First-principles data

HfZrN2 [P-3m1], Ti substituting for Hf, 1 in 8; rev-vdW-DF2; density of states within about 0.4 eV of the Fermi level 0.275 states/eV per atom
rutile VO2 [P4_2/mnm, #136], F substitutional on O, with 25% fluorine; r²SCAN; density of states within about 0.4 eV of the Fermi level 0.403 states/eV per atom; spin polarisation near the Fermi level 100 %; net spin moment of the cell 3 μB; largest spin moment on one atom 1.258 μB
ordered Mg0.5Zn0.5O [P4/mmm, #123]; GGA-PBE; calculated band gap 1.54 eV [measured: Mg0.5Zn0.5O (alloy, P63mc): band gap 4.5 eV (film)]
InSb-I, (110) surface plane, film thickness 9.4 Å; LDA; electron affinity 4.16 eV [measured: electron affinity 4.59 eV (single crystal, (110) face, photoelectric threshold minus gap)]
Cd2SSe [R-3m], neutral H interstitial, 28-atom cell; GGA-PBEsol; density of states within about 0.4 eV of the Fermi level 0.075 states/eV per atom
MoZn7 [Fm-3m], Al substituting for Zn (next to 12 Zn), 1 in 28; GGA-PBEsol; lattice constant a 7.685 Å; mean distance from the doped site to its 12 nearest neighbours 2.740 Å; change in volume per atom 0.440 %
MnAlGe, (100) film, about 8 Å thick, with Hf for the outermost Mn; optB86b-vdW; calculated band gap 0.00 eV
WSiC2 [P3m1, #156]; LDA; density of states within about 0.4 eV of the Fermi level 0.346 states/eV per atom
BaAg2TiS4 [I222], (010) surface, 10.5 Å film; HSE; calculated smallest direct gap 1.746 eV
CdTi [P4/nmm, #129], (100) surface plane, film thickness 5.7 Å; GGA-PBEsol; calculated band gap 0.00 eV
GeSe2 [Fdd2, #43], (010) surface plane, film thickness 15.5 Å; PBE+D3; electron affinity 4.35 eV
WP2 [C2/m, #12], Se substitutional on P (8-fold site), 1 out of 24; PET-OMAD-S (machine-learned potential); substitution energy 1.09 eV
ordered GeS0.5Se0.5 [Pmc2_1, #26], two-dimensional (2D) nanosheet, 3-layer slab; optB88-vdW; cleavage energy 0.53 J/m2
ordered Ta0.5Nb0.5Ru [P4/mmm, #123]; LDA; density of states within about 0.2 eV of the Fermi level 0.909 states/eV per atom
TiGe2O6 [C2]; GGA-PBE; electron effective mass 1.43 m_e
ordered WGe0.5Si1.5 [Amm2, #38], (010) surface plane, film thickness 6.9 Å; GGA-PBEsol; surface energy 2.35 J/m2
WZrN2 [P-6m2, #187], (11-20) surface plane, film thickness 5.5 Å; GGA-PBE; surface energy 0.74 J/m2
Pd6Ge2Si [P-6, #174], Ga substitutional on Ge (3-fold site), with 16.7% gallium; PBE+rVV10L; density of states within about 0.4 eV of the Fermi level 0.261 states/eV per atom
Ga2TlNaTe4 [I422, #97]; GGA-PBEsol; formation energy -0.45 eV/atom
Al8TaTi3 [Cm, #8]; GGA-PBEsol; lattice constant a 7.795 Å; lattice constant b 7.946 Å; lattice constant c 6.361 Å
CoAgAl2 [P4/mmm], (110) surface, 8.0 Å film; GGA-PBEsol; surface energy 1.60 J/m2
Ga3AsSb2 [I-4m2], (100) surface, 6.3 Å film; rSCAN; electron affinity 4.73 eV
ordered SnS1.25Se0.75 [P3m1, #156], Ta substitutional on Sn (site 2 of 4), with 8.33% tantalum; PBE+D3(BJ) (remark: doubtful); net spin moment of the cell 0.195 μB; largest spin moment on one atom 0.050 μB
PbSnGe6S3Se5, two-dimensional (2D) nanosheet; GGA-PBE; mean distance to the nearest neighbour 2.537 Å; height between the outermost atoms 8.634 Å; lattice constant a 3.966 Å; lattice constant b 8.706 Å; mean distance from Sn to its 3 nearest neighbours 2.776 Å; mean distance from Pb to its 3 nearest neighbours 2.807 Å
Zr2HfN3 [P-3m1, #164]; WC; density of states within about 0.4 eV of the Fermi level 0.309 states/eV per atom
SbGaSe2Te [Pm, #6]; GGA-PBE; calculated band gap 0.00 eV
CsCNO [Pnma]; HSE06@PBE; calculated band gap 5.88 eV
ordered RuGe0.75Si0.25 [R3, #146], neutral Ge-on-Si antisite defect, relative to the pure elements, supercell of 32 atoms; GGA-PBEsol; formation energy 0.65 eV
rhombohedral K2Sn2O3 [R-3m]; LDA; volume 19.8 Å³/atom [measured: volume 21.28 Å³/atom (diffraction)]
AlN [F-43m], (110) surface, 6.2 Å film; RPBE; electron affinity 2.97 eV [measured: AlN (phase not stated): electron affinity 1.9 eV (clean surface, approximate)]
LiMgN [Pnma], (001) surface, 12.5 Å film; HSE06@PBE; calculated band gap 1.33 eV [measured: bulk LiMgN (alloy, Fm-3m): band gap 3.3 eV]
In3Lu [Pm-3m, #221], (111) surface plane, film thickness 10.4 Å; GGA-PBEsol; work function 4.10 eV